Simulation summary

Q: What does DFT-PBEsol give for NbTi2TaGe4 in Pmmm (at 16 GPa)?
A: The calculated band gap is 0.00 eV.

Task: estimate the r2SCAN+rVV10 result for SiC in P6̄m2, No. 187 (+2% [11̄00] uniaxial strain).
Answer: calculated band gap 1.96 eV
Experimentally, unstrained SiC (6H, P63mc) has a band gap of 3.0 eV (300 K, indirect).

Q: What does DFT (r2SCAN) give for WMo in Cmme (+0.8% biaxial strain in the (001) plane)?
A: The calculated band gap is 0.00 eV.

Task: estimate the hybrid DFT (HSE06) result for HgGa₂S₄ in Ama2, No. 40.
Answer: calculated band gap 1.71 eV
Experimentally, HgGa2S4 (I-4) has a band gap of 2.84 eV (single crystal, photoelectric measurements).

Task: estimate the rSCAN result for Ga₄Te₂SeS in P3m1, No. 156 (ordering with P3m1 symmetry, 0% of pairs unlike).
Answer: calculated band gap 0.82 eV

Q: What does revPBE give for ilmenite-type SnMnO3 in R-3 (remark: doubtful: so small a gap may close between the k-points)?
A: The calculated band gap is 0.06 eV.

Task: estimate the hybrid DFT (HSE06) result for VFeP₂S₆ in C2, No. 5 ((001) plane strained biaxially by +2%).
Answer: calculated band gap 2.29 eV

Task: estimate the AM05 result for ZrCrN₂ in P6̄m2, No. 187.
Answer: calculated band gap 0.00 eV

Task: estimate the LAK result for Ru₂Nb₃N₅ in R3̄m, No. 166.
Answer: calculated band gap 0.00 eV

Q: What does HSEsol give for ZrVSe₄ in Pc, No. 7?
A: The calculated band gap is 0.00 eV.

Q: What does HSE06@PBE give for InGa7Se4S4 in Cm (-2% uniaxial strain along [010])?
A: The calculated band gap is 1.98 eV.

Task: estimate the DFT-PBEsol result for a 2D sheet of VSe₂ (remark: doubtful: the gap is so narrow that the bands may be crossed or inverted).
Answer: calculated band gap 0.07 eV

Q: What does DFT (r2SCAN) give for GaTaC₂ in P6₃mc, No. 186 (at the lattice parameters of GaVC₂)?
A: The calculated band gap is 0.49 eV.

Q: What does DFT (LDA) give for Sc₃AlN₄ in Cmmm, No. 65 (remark: doubtful: the gap is so narrow that the bands may be crossed or inverted)?
A: The calculated band gap is 0.07 eV.

Task: estimate the optB86b-vdW result for WMo₃S₆Se₂ in Pm, No. 6.
Answer: calculated band gap 0.74 eV

Q: What does DFT (r2SCAN) give for Nb₄WSi₅ in R3̄m, No. 166?
A: The calculated band gap is 0.00 eV.

Q: What does hybrid DFT (HSE06) give for Pb₂SSe in R3̄m, No. 166?
A: The calculated band gap is 0.74 eV.
Measurements on PbS0.5Se0.5 (alloy, Fm-3m) find a band gap of 0.33 eV (300 K).

Q: What does HSE06@PBE give for orthorhombic ZnGeN2 in Pna21 (+2% biaxial strain in the (001) plane, other dimensions held)?
A: The calculated band gap is 2.74 eV.
In experiments on unstrained ZnGeN2 (orthorhombic, Pna21), the band gap is 3.3 eV (direct).

Q: What does HSE06@PBE give for In₂Ga₂SSe₃ in P3m1, No. 156?
A: The calculated band gap is 1.27 eV.

Task: estimate the DFT (LDA) result for Pt₂Ni₂GeSi₃ in Pm, No. 6 ((010)-plane biaxial strain: +2%, cell clamped out of plane).
Answer: calculated band gap 0.00 eV

Q: What does GW (G0W0 from PBE) give for cinnabar (HgS) in P3221 (-1.5% biaxial strain in the (10-10) plane)?
A: The calculated band gap is 1.87 eV.
In experiments on unstrained HgS (P3121), the band gap is 2.1 eV (red form).

Task: estimate the PW91 result for Sc₅Sn₃ in P6₃/mcm, No. 193 (at the lattice parameters of Ti₅Sn₃).
Answer: calculated band gap 0.00 eV

Q: What does HSEsol give for ReAg2Cl6 in R-3 (remark: not the ground state)?
A: The calculated band gap is 2.26 eV.

Task: estimate the MS2 result for KLaO₂ in R3̄m, No. 166.
Answer: calculated band gap 3.98 eV

Q: What does DFT (r2SCAN) give for Li₂TaNbO₆ in R3̄, No. 148 (at a pressure of 7.5 GPa)?
A: The calculated band gap is 3.36 eV.

Task: estimate the hybrid DFT (HSE06) result for Zn₂Cd₂HgSe₅ in P3m1, No. 156.
Answer: calculated band gap 0.93 eV

Task: estimate the PW91 result for CrTiHfN₃ in P3m1, No. 156.
Answer: calculated band gap 0.00 eV

Task: estimate the DFT (LDA) result for MgZnSnSe₄ in C2/m, No. 12 (remark: doubtful: the gap is so narrow that the bands may be crossed or inverted).
Answer: calculated band gap 0.06 eV

Task: estimate the rev-vdW-DF2 result for PbGeP₂ in R3m, No. 160 (at a pressure of 3 GPa).
Answer: calculated band gap 0.00 eV

Q: What does GW (G0W0 from PBE) give for GaAl₃N₄ in P4̄3m, No. 215 ((001) plane strained biaxially by -2%)?
A: The calculated band gap is 4.59 eV.
In experiments on Al0.75Ga0.25N (alloy, wurtzite, P63mc), the band gap is 5.25 eV (film, 300 K, deep-UV photoluminescence).

Q: What does rSCAN give for LaZrNO₂ in Pmma, No. 51?
A: The calculated band gap is 1.74 eV.
In experiments on LaZrNO2 (Pnma), the band gap is 2.8 eV.

Q: What does HSE06@PBE give for BaCaOSe in P4/mmm, No. 123?
A: The calculated band gap is 3.25 eV.